[RPBE] stannite CZGSe: unit-cell parameter a = 5.727 angstrom, lattice constant c = 11.453 angstrom; vs expt.: a = 5.622, c = 11.06 Å (stannite, 300 K)
[r²SCAN-L] chalcopyrite copper aluminium diselenide (I-42d): unit-cell parameter a = 5.612 angstrom, lattice constant c = 11.050 angstrom; vs expt.: a = 5.617, c = 10.92 Å (chalcopyrite, 298 K)
[BLYP] strontium iron arsenide (SrFe2As2) (I4/mmm): unit-cell parameter a = 4.027 angstrom, lattice constant c = 12.547 angstrom; vs expt.: a = 3.929, c = 12.317 Å (ThCr2Si2 type, single crystal, 250 K, single-crystal x-ray diffraction)
[HSE06+D3] hemimorphite (Zn4Si2O7(OH)2·H2O): unit-cell parameter a = 8.392 angstrom, lattice constant b = 10.701 angstrom, lattice constant c = 5.072 angstrom; vs expt.: a = 8.388, b = 10.718, c = 5.131 Å (diffraction, on the paper's own axes)
[PBE0] antifluorite lithia: unit-cell parameter a = 4.568 angstrom; vs expt.: a = 4.606 Å (neutron scattering)
[SCAN] anatase titania (I41/amd): unit-cell parameter a = 3.776 angstrom, lattice constant c = 9.536 angstrom; vs expt.: a = 3.784, c = 9.515 Å (anatase)
[r²SCAN+rVV10] cubic Laves phase Fe2Zr: unit-cell parameter a = 7.075 angstrom; vs expt.: a = 7.074 Å
[HSE06+D3] KV4O10 (Cmcm): unit-cell parameter a = 3.617 angstrom, lattice constant b = 11.408 angstrom, lattice constant c = 18.588 angstrom; vs expt.: a = 3.678, b = 11.612, c = 18.633 Å (diffraction, on the paper's own axes)